Computed values

Formula, Symmetry, System, measured, Functional, Remark, Calculated energy band gap [eV]
tetragonal ordered Mg₀.₂₅Cd₀.₂₅Zn₀.₅S, P4̄2m, (001) in-plane biaxial strain of +2%, -, DFT-HSE06, -, 3.0
Ti4Zn, I4/mmm, "+2.4% biaxial strain in the (100) plane, other dimensions held", -, DFT-HSE06, -, 0.0
Mg2Ge2AsP3, C2, -, -, DFT-PBEsol, -, 1.2
orthorhombic AcAg₂BS₄, I222, -, -, DFT-HSE06, doubtful, 1.5
trigonal CV₂, P3̄m1, -, "VC0.5 (alloy, orthorhombic, Pbcn): band gap = 0 eV (a metal, no gap)", optB86b-vdW, -, 0.0
orthorhombic ordered Mg₀.₅Hg₀.₂₅Zn₀.₂₅Te, Pmm2, -, -, DFT (LDA), -, 1.0
tetragonal zinc orthosilicate, I4̄2m, under 6 GPa, "Zn2SiO4 (willemite, R-3) at ambient pressure: band gap = 5.4 eV", DFT-HSE06, -, 4.8
tetragonal BeHgGeS₄, I4̄, -, -, HISS, -, 3.2
rhombohedral calcium titanium oxide, R3̄, lattice parameters set to CaZrO₃ values, "unstrained CaTiO3 (perovskite, Pnma): band gap = 3.5 eV (approximate)", PBE0+SOC, -, 5.8
Sc3Pt2, P-3m1, -, -, rev-vdW-DF2, -, 0.0
rhombohedral ordered BaGa₀.₅Al₀.₅, R3m, (0001) in-plane biaxial strain of +3%, -, DFT-r2SCAN, -, 0.0
tetragonal Mg₄AuCu intermetallic, I422, -, -, r2SCAN+SOC, -, 0.0
tetragonal Ga₆P₂As₃Sb, P4̄m2, (001) in-plane biaxial strain of +3%, -, B3PW91, -, 1.3
tetragonal calcium tin antimonide (CaSn₂Sb), P4/mmm, (001) in-plane biaxial strain of -3%, -, DFT-HSE06, -, 0.0
MgAg2Cu, I4/mmm, +1.2% biaxial strain in the (110) plane, -, DFT-HSE06, -, 0.0
tetragonal tungstic oxide, P4̄2₁m, (001) in-plane biaxial strain of +1.5%, "unstrained WO3 (phase not stated): band gap = 2.7 eV (indirect, approximate)", DFT-HSE06, -, 3.0
trigonal La₂S₂Te, P3̄m1, -, -, DFT-r2SCAN, -, 2.2
rhombohedral perovskite potassium niobium oxide, -, (0001) in-plane biaxial strain of -2%, -, DFT-HSE06, -, 3.4
L21 MnPd₂In, -, -, -, HISS, -, 0.0
K3GeSe3, C2/m, -, -, DFT (LDA), -, 1.9
tetragonal FeZr₂, -, -, "band gap = 0 eV (a metal, no gap)", HISS, -, 0.0
rhombohedral cadmium lead selenide (Cd₃PbSe₄), R3m, lattice parameters set to Cd₃HgSe₄ values, -, DD-r2SCANH, -, 1.9
RaAlInTe4, I222, -1.2% uniaxial strain along [100], -, DFT-PBEsol, -, 1.0
CsLiTe, Pnma, -, -, HISS, -, 3.3
rhombohedral vanadium(IV) selenide, R3m, under 1 GPa, -, PBEsol+SOC, -, 0.0
AgCu2VSe4, P-42m, -, -, mBJ, -, 1.0
Gd2Cu2GeSn, P-6m2, -, -, DFT-r2SCAN, -, 0.0
cubic barium gallium tantalum oxide (Ba₂GaTaO₆), Fm3̄m, -, -, DFT-HSE06, -, 5.6
orthorhombic ordered TaAs₀.₅P₀.₅, Pmc2₁, -, -, DFT-HSE06, -, 0.0
cubic NbRuCu₄ intermetallic, F4̄3m, -, -, DFT-PBEsol, -, 0.0
CaInAlGe2, P3m1, on the lattice of SrInAlGe2, -, rev-vdW-DF2, -, 0.0
BeCd2Zn2Te5, Imm2, -, -, DFT-r2SCAN, -, 1.7